According to r2SCAN, 2H-WTe₂ has a theoretical VBM–CBM gap of 0.89 eV. In the lab, WTe2 (1T' monolayer, Pmn21) shows a band gap of 0.06 eV (monolayer, film, doped, ARPES). At the MACE-MPA-0+D3(BJ) (machine-learned potential) level, K2LaLuTe4 [C2/m] shows a volume of 35.3 Å³ per atom. According to PBE, MgGeSn₂O₆ [R3] has a theoretical VBM–CBM gap of 1.91 eV. According to PBE, gamma-CuBr [F-43m] (ε_biax = -1% in the (111) plane) has a lowest zone-centre optic mode frequency (negative when imaginary) of 125.0 1/cm. At the PBE level, MnCdTe₂ [Cm] (+3% axial strain along [100] at fixed cross-section) shows a largest single-site spin moment (m_max) of 4.690 μB, an E_strain of 5.483 meV per atom and an axial stress under uniaxial loading (tensile positive) of 1.690 GPa. According to PBEsol, TiHfCN [Pm] (+0.8% uniaxial strain along [001]) has a volume of 10.8 Å³ per atom. According to PBE, Al₃Sc₂BN₆ [P3m1] has a volume of 11.2 Å³ per atom. At the HSE06 level, an ultrathin sheet of ReMo₂NbS₈ (biaxial in-plane strain ε = +3%) shows an electron affinity of 4.75 eV. At the r2SCAN+rVV10 level, Nb₃Sr₂BaO₉ [P4/mmm] shows a theoretical VBM–CBM gap of 0.00 eV. According to PBEsol, CoCs₂Se₂ [Ibam] (ε_biax = -1.6% in the (100) plane) (remark: not the ground state; doubtful) has an E_strain of 1.685 meV per atom. According to PBE, Ba3Ti2SnO9 [Cmmm] (+1.2% uniaxial strain along [100]) has a volume of 13.6 Å³ per atom. At the PBEsol level, cubic BaTiO3 [Pm-3m] shows a Voigt–Reuss–Hill shear modulus of 116.4 GPa, a Hill-averaged Young's modulus of 287.1 GPa, an elastic constant C11 of 316.5 GPa, an elastic constant C12 of 111.4 GPa and an elastic constant C44 of 126.6 GPa. Measurements on it find a Young's modulus of 120 GPa (cubic, ceramic, above Tc), a C11 of 214 GPa (cubic), a C12 of 140 GPa (cubic) and a C44 of 119 GPa (cubic). Measurements on BaTiO3 (tetragonal, P4mm) find a shear modulus of 67 GPa (polycrystal, 293 K, isotropic average from single-crystal data).